Simulation summary

formula, symmetry, system, theory, remark, result, expt.
anticotunnite Li2O, -, "substitutional rhenium impurity at the lithium site (3-fold site), 6.25% Re", r²SCAN, -, lattice constant a 5.089 angstrom; lattice constant b 3.194 angstrom; cell length c 5.916 angstrom; ⟨d⟩ from the doped site to its 3 NNs 2.312 angstrom; relative change in volume per atom 5.881 %, -
cubic Pd3In, Pm-3m, "substitutional lutetium impurity at the indium site, 1 in 8", r²SCAN, -, lattice constant a 4.005 angstrom; ⟨d⟩ from the doped site to its 12 NNs 2.849 angstrom; relative change in volume per atom 0.455 %, -
MgMn5Se6, P-62m, -, r²SCAN, -, lattice constant a 7.769 angstrom; cell length c 5.599 angstrom; crystal density 4.384 g/cc; average nearest-neighbor distance 2.589 angstrom; mean Mn–neighbor distance (5 nearest neighbors) 2.673 angstrom, -
tetragonal Mg2Cd3ZnTe6, P-4m2, -, r²SCAN, -, lattice constant a 4.558 angstrom; cell length c 19.40 angstrom, -
RbBeCl3, C2/m, "Br substituting for Cl (4-fold site), 1 in 18", HSE, -, lattice constant a 11.45 angstrom; lattice constant b 8.909 angstrom; cell length c 5.498 angstrom; average distance from the dopant site to its nearest neighbor 2.159 angstrom; relative change in volume per atom 1.350 %, -
tetragonal Ni2InO4, I4_1/amd, "substitutional sulfur impurity at the oxygen site, 1 in 16", GGA-PBEsol, -, lattice constant a 6.033 angstrom; cell length c 8.583 angstrom; ⟨d⟩ from the doped site to its 4 NNs 2.229 angstrom; relative change in volume per atom 3.350 %, -
CaFeNiSi2, I-4m2, -, r²SCAN, -, lattice constant a 3.885 angstrom; cell length c 9.920 angstrom, -
SnGe5, C2221, "B substituting for Ge (site 2 of 4), 1 in 20", r²SCAN, -, lattice constant a 5.757 angstrom; lattice constant b 17.19 angstrom; cell length c 5.744 angstrom; ⟨d⟩ from the doped site to its 4 NNs 2.145 angstrom; relative change in volume per atom -4.224 %, -
Zn4S3Te, Amm2, -, HSE, -, lattice constant a 3.967 angstrom; lattice constant b 7.946 angstrom; cell length c 11.21 angstrom, -
orthorhombic MnNiGe, -, -, r²SCAN, -, lattice constant a 6.112 angstrom; lattice constant b 3.662 angstrom; cell length c 7.053 angstrom; crystal density 7.837 g/cc; average nearest-neighbor distance 2.402 angstrom; shortest interatomic contact 2.324 angstrom, "a = 6.041, b = 3.717, c = 7.078 Å (100 K, synchrotron powder XRD, on the paper's own axes)"
Pd2Al, Pnma, -, r²SCAN, -, lattice constant a 5.418 angstrom; lattice constant b 4.083 angstrom; cell length c 7.791 angstrom, -
tetragonal Ti3FeCo2, P4/mmm, -, r²SCAN, doubtful, lattice constant a 2.986 angstrom; cell length c 8.953 angstrom; crystal density 6.600 g/cc; average nearest-neighbor distance 2.574 angstrom; mean Co–neighbor distance (13 nearest neighbors) 2.742 angstrom, -
Cd8SSeTe6, Cm, -, r²SCAN, -, lattice constant a 29.76 angstrom; lattice constant b 4.545 angstrom; cell length c 7.860 angstrom, -
cubic Ti6ZnSn, Pm-3, -, r²SCAN, -, lattice constant a 5.145 angstrom, -
β′-MoO3, -, "substitutional lanthanum impurity at the molybdenum site (site 2 of 2), 1 in 8", GGA-PBEsol, -, lattice constant a 7.633 angstrom; lattice constant b 7.791 angstrom; cell length c 11.08 angstrom; ⟨d⟩ from the doped site to its 6 NNs 2.339 angstrom; relative change in volume per atom 8.996 %, -
orthorhombic Mg3Ga, Cmcm, -, GGA-PBEsol, -, lattice constant a 3.299 angstrom; lattice constant b 11.19 angstrom; cell length c 8.843 angstrom; crystal density 2.904 g/cc; average nearest-neighbor distance 2.842 angstrom; mean Mg–neighbor distance (12 nearest neighbors) 3.113 angstrom, -
Y3Pt2Ni, P21/m, "Ca substituting for Y (next to 1 Ni and 6 Pt), 1 in 12", r²SCAN, -, lattice constant a 5.583 angstrom; lattice constant b 4.302 angstrom; cell length c 10.86 angstrom; ⟨d⟩ from the doped site to its 7 NNs 3.002 angstrom; relative change in volume per atom 0.367 %, -
orthorhombic Cs2Mn3Se4, Ibam, "substitutional iron impurity at the manganese site (site 1 of 2), 1 in 12", r²SCAN, not the ground state, lattice constant a 6.285 angstrom; lattice constant b 12.04 angstrom; cell length c 14.68 angstrom; ⟨d⟩ from the doped site to its 4 NNs 2.507 angstrom; relative change in volume per atom -0.668 %, -
tetragonal CsAgCdTe2, I-4m2, "substitutional zinc impurity at the cadmium site, 1 in 5", r²SCAN, -, lattice constant a 4.613 angstrom; cell length c 15.97 angstrom; ⟨d⟩ from the doped site to its 8 NNs 3.027 angstrom; relative change in volume per atom -1.147 %, -
CdZn2S3, P63mc, -, r²SCAN, -, lattice constant a 3.906 angstrom; cell length c 19.45 angstrom, -
marcasite-type RuN2, -, "substitutional boron impurity at the nitrogen site, 1 in 16", r²SCAN, -, lattice constant a 4.062 angstrom; lattice constant b 4.876 angstrom; cell length c 2.753 angstrom; average distance from the dopant site to its nearest neighbor 1.379 angstrom; relative change in volume per atom 1.010 %, -
tetragonal FePt2Ni, P4/mmm, "substitutional aluminum impurity at the nickel site, 1 in 8", GGA-PBEsol, -, lattice constant a 3.830 angstrom; cell length c 3.621 angstrom; ⟨d⟩ from the doped site to its 12 NNs 2.683 angstrom; relative change in volume per atom 0.619 %, -
cubic PtPS, P2_13, -, r²SCAN, -, lattice constant a 5.841 angstrom, -
AlB2-type HfB2, P6/mmm, "Nb substituting for Hf, 1 in 8", r²SCAN, -, lattice constant a 3.131 angstrom; cell length c 3.459 angstrom; ⟨d⟩ from the doped site to its 12 NNs 2.495 angstrom; relative change in volume per atom -0.925 %, -
trigonal Pb6S2Se3Te, P3m1, -, r²SCAN, -, lattice constant a 4.362 angstrom; cell length c 21.36 angstrom, -
trigonal Hf2ZrNbS8, P-3m1, "substitutional antimony impurity at the sulfur site (site 1 of 4), 1 in 24", r²SCAN+D3(BJ), -, lattice constant a 3.588 angstrom; cell length c 23.43 angstrom; ⟨d⟩ from the doped site to its 3 NNs 2.901 angstrom; relative change in volume per atom 0.333 %, -
NbIr3, Pm-3m, "Cu substituting for Nb, 1 in 8", r²SCAN, -, lattice constant a 3.888 angstrom; ⟨d⟩ from the doped site to its 12 NNs 2.745 angstrom; relative change in volume per atom -0.840 %, -
cubic MgTe, F-43m, -, r²SCAN, -, lattice constant a 6.466 angstrom, a = 6.42 Å (zincblende)
dreyerite (BiVO4), -, -, HSE, -, lattice constant a 7.310 angstrom; cell length c 6.410 angstrom, "a = 7.3, c = 6.457 Å (zircon)"
trigonal Ba3SrNb2O9, P-3m1, "substitutional lutetium impurity at the niobium site, 1 in 4", HSE, -, lattice constant a 5.958 angstrom; cell length c 7.875 angstrom; ⟨d⟩ from the doped site to its 3 NNs 2.151 angstrom; relative change in volume per atom 3.264 %, -
monoclinic Cs2In2As2O, C2/m, "substitutional tellurium impurity at the arsenic site, 1 in 8", r²SCAN, -, lattice constant a 13.19 angstrom; lattice constant b 4.524 angstrom; cell length c 8.505 angstrom; ⟨d⟩ from the doped site to its 3 NNs 2.981 angstrom; relative change in volume per atom 2.607 %, -
orthorhombic TaVGe, Pnma, "substitutional zirconium impurity at the vanadium site, 12.5% Zr", r²SCAN, -, lattice constant a 6.648 angstrom; lattice constant b 3.459 angstrom; cell length c 8.107 angstrom; ⟨d⟩ from the doped site to its 6 NNs 2.653 angstrom; relative change in volume per atom 2.668 %, -